We ran r2SCAN on PbGe<sub>5</sub> (P-4m2) and found that its volume is 25.7 Å³ per atom.
We ran r2SCAN+D3(BJ) on HfCl<sub>2</sub>IBr (Pc) and found that its highest zone-centre vibration of the computed cell is 298.8 cm⁻¹ and its energy of mixing from HfCl2Br2 and HfCl2I2 in the P2/c structure is 3.595 meV/atom.
We ran PBEsol+SOC on Eu<sub>2</sub>FeH<sub>6</sub> (Fm-3m) and found that its net magnetic moment is 1.55 μB per atom.
When K2AuBr2Cl2 (Cmmm) (-0.5% biaxial strain in the (001) plane) is calculated with PBEsol, the lowest optical phonon at the zone centre (negative if imaginary) is 48.37 cm⁻¹.
When AgCu<sub>2</sub>AsTe<sub>4</sub> (Pmn2<sub>1</sub>) is calculated with PBEsol, the formation energy is 0.03 eV per atom.
We ran PBEsol on Hf<sub>6</sub>CNO (P312) (-4.5% uniaxial strain along [1-100]) and found that its density of states within about 0.2 eV of the Fermi level is 0.680 states/eV per atom, its energy relative to the unstrained cell is 27.03 meV/atom and its uniaxial stress, positive in tension is -12.27 GPa.
We ran PBEsol on niobium monosulfide (Pm-3m) and found that its volume is 18.1 Å³ per atom. As measured, NbS (P-6m2) has a volume of 15.55 Å³/atom (diffraction).
We ran r2SCAN on Ta<sub>2</sub>TiVN<sub>4</sub> (P4mm) and found that its density is 10.75 g/cm³, its mean distance to the nearest neighbour is 2.105 Å, its lattice constant a is 3.008 Å, its lattice constant c is 8.825 Å and its mean distance from the Ti site to its 6 nearest neighbours is 2.151 Å.